First-principles data

SCAN gives BiCdO2Cl in P21/m a formation energy per atom of -1.29 eV/atom.
r²SCANh gives LaNi12B6 in Cmc21 a formation energy per atom of -0.39 eV/atom.
As measured, CdGeAs2 (I-42d) has a formation enthalpy of -64.8 kJ/mol. r²SCAN0 gives chalcopyrite CdGeAs2 in I-42d a formation energy per atom of -0.18 eV/atom.
GGA-PBEsol predicts that Ga2BaGe2O8 in #14 has a formation energy per atom of -2.07 eV/atom.
r²SCAN predicts that beta-triniobium octabromide has a formation energy per atom of -1.13 eV/atom.
When Ni2B (I4/mcm) is measured, the formation enthalpy is -63.8 kJ/mol, or -0.22 eV/atom (tetragonal, 298 K). r²SCAN0 predicts that Ni2B in I4/mcm has a formation energy per atom of -0.10 eV/atom.
Measurements on NdFeO3 (Pnma) find a formation enthalpy of -1358 kJ/mol (298.15 K, solid-state electrochemical cells and DSC). vdW-DF3-opt2 gives NdFeO3 in Pnma a formation energy per atom of -2.58 eV/atom.
r²SCAN+D4 gives SrLiBO3 in #14 a formation energy per atom of -2.88 eV/atom.
B3LYP predicts that thenardite-type cadmium orthosilicate has a formation energy per atom of -2.00 eV/atom.
r²SCAN+rVV10 predicts that LaRhO3 in Pnma has a formation energy per atom of -2.45 eV/atom.
When NiZr2 (I4/mcm) is measured, the formation enthalpy is -93.61 kJ/mol (298 K, direct synthesis calorimetry). r²SCAN predicts that CuAl2-type NiZr2 has a formation energy per atom of -0.30 eV/atom.
revPBE+D3 gives calcite-type iron borate (remark: D3 may have made this false) a formation energy per atom of -1.79 eV/atom.